r²SCAN gives Cd3SnTe4 (cadmium tin telluride) (I-42m) a lowest zone-centre optic mode frequency (negative when imaginary) of 26.01 cm-1, a mean electronic dielectric constant ε∞ of 8.368 and a polarization-averaged long-wavelength refractive index of 2.893.

HSE gives PtZn (P4/nmm) a calculated E_gap of 0.00 eV.

SG4 gives VPdSi2 (vanadium palladium silicide) (P4/mmm) a density of electronic states g(E) within roughly 0.2 eV on either side of the Fermi level of 0.641 states/eV per atom, an average electron speed at the Fermi level of 4.180 10⁵ m/s, a Drude ħω_p (rms average over x, y and z) of 5.717 eV, an in-plane Drude plasma frequency of 6.197 eV, a c-axis Drude plasma frequency of 4.611 eV and a (ρλ)_avg over directions of 8.217 10⁻¹⁶ Ω m².

DFT-LDA gives Li2AgBiBr6 (R3) a cell volume per atom of 25.2 Å3/atom.

PET-OMAD-S (machine-learned potential) gives Be4SeTe3 (P-4m2) a lowest zone-centre optic mode frequency (negative when imaginary) of 75.92 cm-1, a Tr(κL)/3 at 300 K of 46.53 W m⁻¹ K⁻¹, a lattice thermal conductivity perpendicular to the c axis at 300 K of 51.39 W m⁻¹ K⁻¹, a κL along the c axis at 300 K of 36.80 W m⁻¹ K⁻¹ and an isotropic average of the lattice thermal conductivity tensor at 300 K in the absence of isotopic disorder of 66.84 W m⁻¹ K⁻¹.

r2SCAN+D4 predicts that Cs2SeI4 (I4/mmm) (biaxial ε∥ = +3%, (001) plane) has an energy relative to the unstrained structure of 3.530 meV/atom and a mean in-plane normal stress in the tension-positive convention of 0.347 GPa.

r2SCAN+D3(BJ) gives TiAs2O6H2 (P-3) a calculated lowest direct band-gap energy E_dir of 3.559 eV.

r²SCAN predicts that MgZnGeSeS3 (P1) has an electron effective mass of 0.30 mₑ.

GGA-PBEsol gives V4N3 (I4/mmm) (on the lattice of Nb4N3) a density of electronic states g(E) within roughly 0.2 eV on either side of the Fermi level of 0.966 states/eV per atom.

r2SCAN+rVV10 gives TiMn2Ga (Fm-3m) (on the lattice of WMn2Ga) (remark: doubtful) a magnetization M of 1.17 μB/atom.

HISS predicts that Ta2WB6 (tantalum tungsten boride) (R-3m) (remark: without LO-TO splitting) has a highest Γ-point phonon frequency of 916 cm-1.

HSE predicts that Hf2TiSiO8 (I-4m2) (under an applied pressure of 3 GPa) has a calculated lowest direct band-gap energy E_dir of 5.577 eV.

LAK gives CrSi2 (I4/mmm) a density of electronic states g(E) within roughly 0.2 eV on either side of the Fermi level of 0.053 states/eV per atom.

PET-OMAD-S (machine-learned potential) predicts that ScNbV2P2 (scandium niobium vanadium phosphide) (I4mm) has a Voigt–Reuss–Hill shear modulus of 77.43 GPa, a polycrystalline Young's modulus (Hill) of 201.6 GPa, an elastic constant C11 of 221.9 GPa, an elastic constant C12 of 181.7 GPa, an elastic constant C13 of 94.06 GPa and an elastic constant C33 of 341.4 GPa.

SOGGA gives Na2MoBr6 (sodium molybdenum bromide) (R-3) a magnetization M of 0.22 μB/atom.

WC+SOC predicts that LaAgAu2 (I4/mmm) (on the lattice of LaRhAu2) has a density of electronic states g(E) within roughly 0.2 eV on either side of the Fermi level of 0.641 states/eV per atom and an average electron speed at the Fermi level of 4.508 10⁵ m/s.

HISS gives SrZrO3 (strontium zirconium oxide) (Pnma) (+2.25% [010]/[100] shear strain) a calculated lowest direct band-gap energy E_dir of 6.159 eV.

r²SCAN predicts that In6GaAlAs8 (R3m) has a formation energy per atom of -0.41 eV atom⁻¹.

PET-OMat-S (machine-learned potential) predicts that MgHg3S4 (P3m1) has a lowest zone-centre optic mode frequency (negative when imaginary) of 24.58 cm-1.

PET-OMat-S (machine-learned potential) predicts that Al2O3 (aluminum oxide) (Cmc21) has a cell volume per atom of 13.5 Å3/atom. Experimentally, Al2O3 (R-3c) has a volume of 8.48 Å³/atom (diffraction).

rVV10 predicts that Lu5N4 (lutetium nitride) (R-3m) has a cell volume per atom of 15.4 Å3/atom.

HSE06+D3(BJ) predicts that SnSi3S4Te4 (P1) has a formation energy per atom of -0.39 eV atom⁻¹.

GGA-PBEsol predicts that the Ca-Mg-Li compound CaMgLi (I4mm) has a (ρλ)_avg over directions of 13.52 10⁻¹⁶ Ω m², an ab-plane ρ × λ of 13.53 10⁻¹⁶ Ω m², a ρλ along the c-axis of 13.48 10⁻¹⁶ Ω m², a Poisson's ratio (Voigt–Reuss–Hill average) of 0.253, a polycrystalline longitudinal sound velocity of 5.188 km s⁻¹ and a transverse elastic wave velocity in the polycrystal of 2.985 km s⁻¹.

PET-MAD-S 1.6 (machine-learned potential) gives ZnLuGaSe2STe (P1) an incompressibility of 32 GPa.